Simulation summary

## B4N2PAs (P3m1)
MACE-MPA-0 (machine-learned potential) results
remark: without LO-TO splitting
top optical phonon: 849 cm-1

## alpha-CF4 (C2/c), at 1.5 GPa
rVV10 results
calculated smallest direct gap: 9.333 eV

## In6N3P2As (Pmm2)
DFT-HSE06 results
remark: doubtful: it includes the strain energy of another functional's geometry
energy of formation: 0.29 eV/atom

## Mn4Pt2CuAg (C222), (001) plane strained biaxially by +3%, remaining dimensions unchanged
DFT-PBEsol results
calculated band gap: 0.00 eV

## Rb2AgBiBr6 (Fm-3m), uniaxial strain ε = +2% along [111]
DFT-r2SCAN results
calculated band gap: 1.62 eV

## La2AsSe (C2/c)
BEEF-vdW results
volume: 29.5 Å³/atom

## beta-manganese(IV) oxide, +0.75% (001) biaxial strain
DFT (LDA) results
calculated band gap: 0.00 eV
experiment: unstrained MnO2 (pyrolusite, P42/mnm): band gap = 0.25 eV

## CoGa3 (P42/mnm)
DFT-PBEsol results
volume: 15.1 Å³/atom
experiment: volume = 15.60 Å³/atom (diffraction)

## In3Ga4Sb4As3 (R3m), +2.4% (0001) biaxial strain
MACE-MPA-0 (machine-learned potential) results
energy relative to the unstrained cell: 9.824 meV/atom
mean in-plane stress, positive in tension: 2.156 GPa

## Sc3Y2Al2N7 (R3m)
PET-OMAD-S (machine-learned potential) results
energy of formation: -1.70 eV/atom

## hexagonal diamond elemental silicon, shear strain of +0.75% between the [11-20] and [0001] directions
DFT-HSE06 results
calculated smallest direct gap: 1.680 eV
hole mass (harmonic mean over directions): 0.260 m_e
energy relative to the unstrained cell: 0.191 meV/atom
shear stress: 0.405 GPa
experiment: unstrained Si (Fd-3m): smallest direct gap = 3.4 eV (298 K, at Γ), hole mass = 0.56 m_e (single value)

## Ba3RuO5 (Immm)
vdW-DF-C09 results
density of states within about 0.2 eV of the Fermi level: 0.410 states/eV per atom
spin polarisation near the Fermi level: -28.34 %
largest spin moment on one atom: 0.506 μB

## AuCl3 (auric chloride) (P21/c)
rev-vdW-DF2 results
volume: 26.3 Å³/atom
experiment: volume = 26.81 Å³/atom (diffraction)

## sigma-Ta2Al, (110) plane strained biaxially by +3.6%, remaining dimensions unchanged
DFT-r2SCAN results
mean distance to the nearest neighbour: 2.726 Å
shortest distance from Ta to its first shell of neighbours: 2.672 Å
longest distance from Ta to its first shell of neighbours: 3.444 Å

## RuAl2 (Cmcm)
vdW-DF2 results
density of states within about 0.2 eV of the Fermi level: 0.479 states/eV per atom
shear modulus (Hill average): 73.32 GPa
Young's modulus (Hill average): 187.6 GPa
energy relative to the Fddd structure: 88.42 meV/atom
Poisson's ratio (Hill average): 0.279
longitudinal speed of sound in a polycrystal: 6.404 km/s

## Sn3P4 (P-43m), (111) plane strained biaxially by +1.6%, remaining dimensions unchanged
DFT-PBEsol results
onset of strong absorption (10 per μm): 1.435 eV
reflectance at 589 nm: 47.27 %
refractive index at 589 nm: 4.620
extinction coefficient at 589 nm: 1.862
refractive index at 193 nm: 0.948
extinction coefficient at 193 nm: 2.392

## VPt2Se3Te3 (P3m1)
r²SCAN+D3(BJ) results
lattice constant a: 3.842 Å
lattice constant c: 16.12 Å
density: 8.550 g/cm³
mean distance to the nearest neighbour: 2.594 Å

## In5P2As2Sb (C2)
DFT-r2SCAN results
mean distance from the In site to its 4 nearest neighbours: 2.650 Å

## Hf3Nb2C3N2 (I4/mmm)
DFT-r2SCAN results
energy of formation: -1.29 eV/atom

## C14H12O8S4 (P-1), -2% (001) biaxial strain
r²SCAN+D3(BJ) results
volume: 10.8 Å³/atom
experiment: unstrained C14H12O8S4 (P-1): volume = 11.43 Å³/atom (100 K, diffraction)

## YAu4Ag2 (I4/mmm), +2% biaxial strain in the (001) plane
vdW-DF2 results
density of states within about 0.2 eV of the Fermi level: 0.478 states/eV per atom

## HfTa3CN2 (Imm2)
DFT-r2SCAN results
density of states within about 0.2 eV of the Fermi level: 0.383 states/eV per atom

## Li5RuO4 (C2/m)
HSE12s results
largest spin moment on one atom: 2.440 μB

## Nb8Ti (I4/mmm)
DFT-r2SCAN results
lattice constant a: 9.884 Å
lattice constant c: 3.298 Å
density: 8.156 g/cm³
mean distance to the nearest neighbour: 2.841 Å
shortest distance from Ti to its first shell of neighbours: 2.862 Å
longest distance from Ti to its first shell of neighbours: 2.862 Å

## YCoOsGe2 (I-4m2)
MACE-MPA-0 (machine-learned potential) results
bulk modulus: 129 GPa

## Na4Ga3Ge (Pmm2)
SevenNet-0 (machine-learned potential) results
shear modulus (Hill average): 6.04 GPa
Young's modulus (Hill average): 16.05 GPa
Poisson's ratio (Hill average): 0.328
longitudinal speed of sound in a polycrystal: 2.889 km/s
transverse speed of sound in a polycrystal: 1.460 km/s
elastic Debye temperature: 161.7 K

## CsMnVF6 (P312)
DFT-r2SCAN results
net moment: 0.78 μB/atom

## Na2CuSnCl6 (R3), at 2 GPa
DFT-r2SCAN results
volume: 22.6 Å³/atom

## C13H9NSe (P212121), at 1 GPa
HSE06+D3(BJ) results
remark: without LO-TO splitting
top optical phonon: 3252 cm-1

## Pd5Mn2Sb (I4/mmm)
DFT (LDA) results
remark: not the ground state
calculated band gap: 0.00 eV

## ZnNi5 (R32)
PET-OMat-S (machine-learned potential) results
shear modulus (Hill average): 69.03 GPa
Young's modulus (Hill average): 183.9 GPa
energy relative to the Cmmm structure: 25.23 meV/atom
Poisson's ratio (Hill average): 0.332
longitudinal speed of sound in a polycrystal: 5.551 km/s
transverse speed of sound in a polycrystal: 2.785 km/s

## ZnWSe4 (Cc)
PET-OMAD-S (machine-learned potential) results
energy of formation: -0.21 eV/atom